Calculated properties

Q: What does GGA-PBE give for HfTaNb2C4 (Cmmm)?
A: The B0 is 292 GPa.

Task: estimate the GGA-PBEsol result for cubic MnGa4 (Im-3m) (+3.6% biaxial strain parallel to (001)).
Answer: net magnetic moment μ 0.00 Bohr magnetons per atom

Q: What does MACE-MPA-0 (machine-learned potential) give for Ba2PbZrO6 (P4/mmm)?
A: The E_f is -2.60 eV per atom.

Task: estimate the rev-vdW-DF2 result for tetragonal BaSrTi2O6 (P4/mmm) (external pressure of 3 GPa).
Answer: volume 12.3 Å3/atom

Q: What does PET-OMat-S (machine-learned potential) give for tetragonal RuNiPt2 (P4/mmm) (remark: without LO-TO splitting)?
A: The maximum zone-center phonon frequency (no LO-TO splitting) is 195 1/cm.

Task: estimate the PET-MAD-S 1.6 (machine-learned potential) result for hexagonal Hf2VNbN4 (P-6m2).
Answer: c44 161.3 GPa, ν_VRH 0.220, longitudinal acoustic velocity (polycrystalline average) 6.818 km s⁻¹, S-wave velocity of the polycrystalline material 4.087 km s⁻¹ and Debye temperature ΘD from the average sound velocity 613.9 K

Task: estimate the PBE+D3(BJ) result for trigonal Ti2Pt2SSe7 (P3m1) (+3.6% shear, axes [1-100] and [11-20]).
Answer: electronic density of states near the Fermi level (within about 0.4 eV) 0.331 states/eV per atom, E(ε) − E(0) 3.806 meV atom⁻¹ and shear stress component 1.666 GPa

Q: What does SevenNet-0 (machine-learned potential) give for fcc Mo (remark: doubtful: the cell is unstable against strain in DFT)?
A: The c11 is 111.6 GPa, the c12 is 197.8 GPa and the c44 is -59.88 GPa.

Q: What does CHGNet 0.3.0 (machine-learned potential) give for CoAl3 (Pm-3m) (+1.5% uniaxial strain along [111]) (remark: without LO-TO splitting)?
A: The maximum zone-center phonon frequency (no LO-TO splitting) is 350 1/cm.

Q: What does GGA-PBE give for hexagonal Ge3Si3N8 (P-6) (+1.5% biaxial strain parallel to (0001))?
A: The electron band mass is 0.35 m_0.

Q: What does HSE06@PBE give for trigonal CdMgTe2 (P3m1)?
A: The computed band gap Eg is 2.11 eV.

Task: estimate the PET-OMat-S (machine-learned potential) result for trigonal SbGaAl2N4 (P3m1) (remark: without LO-TO splitting).
Answer: maximum zone-center phonon frequency (no LO-TO splitting) 716 1/cm

Q: What does r²SCAN give for monoclinic Mn9CdZn2O16 (C2)?
A: The computed E_CBM − E_VBM over the mesh k-points only (may exceed the true Eg, taken as 0 if below 0.1 eV) is 0.99 eV.

Q: What does WC give for monoclinic WMoO6 (P21/m) (+1% biaxial strain parallel to (001))?
A: The electron band mass is 0.58 m_0.

Task: estimate the GGA-PBEsol result for cubic NiAl2 (Fm-3m) (at the lattice parameters of AuAl2).
Answer: electronic density of states near the Fermi level (within about 0.2 eV) 0.497 states/eV per atom, mean magnitude of the group velocity on the Fermi surface 8.323 10⁵ m/s, shear modulus (VRH average) 36.57 GPa, VRH Young's modulus 86.78 GPa, c11 93.59 GPa and c12 22.39 GPa

Q: What does LDA give for rhombohedral NaSc2FeO6 (R-3)?
A: The volume is 10.9 Å3/atom.

Q: What does GGA-PBEsol give for hexagonal HfTaFe4 (P63mc) (remark: doubtful: it includes the strain energy of another functional's geometry)?
A: The E_f is -0.27 eV per atom.

Q: What does GGA-PBE give for rhombohedral In6GaSb7 (R3m) (+1.6% biaxial strain parallel to (0001))?
A: The volume is 36.4 Å3/atom.

Q: What does r²SCAN give for Sn7Ge3Si6 (Pm)?
A: The volume is 26.7 Å3/atom.

Task: estimate the HSE06@PBE result for hexagonal HgZnS2 (P63mc) (+4.5% shear, axes [1-100] and [0001]).
Answer: computed band gap Eg 1.39 eV

Q: What does r²SCAN give for TaNb2N3 (C2/m)?
A: The electronic density of states near the Fermi level (within about 0.4 eV) is 0.166 states/eV per atom.

Q: What does GGA-PBEsol give for rock-salt ScN (Fm-3m) (remark: without LO-TO splitting)?
A: The maximum zone-center phonon frequency (no LO-TO splitting) is 304 1/cm.
Measurements on ScN (Fm-3m) find a highest zone-centre phonon of 340.7 cm⁻¹ (film, spectroscopic ellipsometry).

Task: estimate the HSE result for rhombohedral Al2PAs (R3m).
Answer: computed lowest direct bandgap 2.921 eV

Task: estimate the LDA result for rock-salt LaAs (Fm-3m) (-3.6% biaxial strain parallel to (001)) (remark: without LO-TO splitting).
Answer: maximum zone-center phonon frequency (no LO-TO splitting) 176 1/cm